Experimentally, MnCoGe (P63/mmc) has an ordered moment of 2.4 μB (hexagonal Ni2In-type, for Mn, NMR). Within PBEsol, MnCoGe in P63/mmc is found to have a density of states within about 0.4 eV of the Fermi level of 0.789 states/eV per atom, a spin polarisation near the Fermi level of -11.47 % and a largest spin moment on one atom of 2.487 μB.

A manganese dopant on a chromium site in CrCo₂Zn₂ intermetallic in I4/mmm, #139 (1 in 5) was studied in AM05, where its density of states within about 0.4 eV of the Fermi level equals 0.751 states/eV per atom.

The (100) surface of TaWMo4 in Cmmm (8.9 Å film) was studied in MS-PBEl, where its calculated band gap equals 0.00 eV.

Within LAK, Ru₆GaGe (ruthenium gallium germanide) in P6̄m2, #187 is found to have a volume of 14.3 Å³/atom.

The neutral sulfur vacancy (site 1 of 4) in TaSn₃S₈ (tantalum tin sulfide) in P3̄m1, #164 (36-atom cell) was studied in r²SCAN+D3(BJ), where its density of states within about 0.4 eV of the Fermi level equals 0.168 states/eV per atom.

Within HSE12s, a neutral Fe vacancy in MnZnFe4O8 in F-43m (28-atom cell) is found to have a net spin moment of the cell of 18 μB and a largest spin moment on one atom of 3.991 μB.

Within r²SCAN, the neutral aluminum vacancy (site 3 of 3) in ScGa₃Al₃N₇ (scandium gallium aluminum nitride) in Cm, #8 (42-atom cell, from the pure elements) is found to have a formation energy of 9.29 eV.

The neutral gallium vacancy in Sc₂PdGa₃ intermetallic in P6₃/mmc, #194 (36-atom cell) was studied in PBEsol, where its density of states within about 0.4 eV of the Fermi level equals 0.798 states/eV per atom.

The neutral hydrogen vacancy in BaMgAsH in P4/nmm, #129 (32-atom cell, from the pure elements) was studied in HSE06 (remark: doubtful: it includes the strain energy of another functional's geometry), where its formation energy equals 1.17 eV.

In₂SnBr₂I₂ in P1̄, #2 was studied in PBEsol, where its lattice constant a equals 4.329 Å, its lattice constant b equals 8.036 Å and its lattice constant c equals 8.115 Å.

Within r²SCAN+SOC, the neutral niobium vacancy in HfTi₅Nb₂N₈ (hafnium titanium niobium nitride) in I4/mmm, #139 (32-atom cell, from the pure elements) (remark: doubtful) is found to have a formation energy of 1.51 eV.

Experimentally, YTaO4 (P2/c) has an optical gap of 5.1 eV (at an unstated temperature, from absorption and luminescence, on a powder). Within r²SCAN+rVV10, a manganese dopant on a tantalum site in M'-YTaO₄ in P2/c, #13 (1 in 4) (remark: doubtful) is found to have a calculated widest gap near the Fermi level of 1.220 eV.

Zn substituting for B in LiBaBO3 in P21/c (12.5% Zn) was studied in HSE06, where its lattice constant a equals 6.576 Å, its lattice constant b equals 7.176 Å, its lattice constant c equals 7.496 Å, its mean distance from the doped site to its 3 nearest neighbours equals 1.794 Å and its change in volume per atom equals 2.780 %.

Within PBEsol, a titanium dopant on a vanadium site (next to 8 Pd and 4 V) in V₃Pd₅ intermetallic in Cmmm, #65 (1 in 12) is found to have a substitution energy of -0.52 eV.

A molybdenum dopant on a silicon site in Mg₂SiO₄ in Fd3̄m, #227 (1 in 8) was studied in PBEsol, where its net spin moment of the cell equals 2 μB and its largest spin moment on one atom equals 1.099 μB.

Within r²SCAN+D3(BJ)+SOC, the (112̄0) surface of AgAuPdSn intermetallic in P3m1, #156 (6.2 Å film) is found to have a work function of 4.43 eV.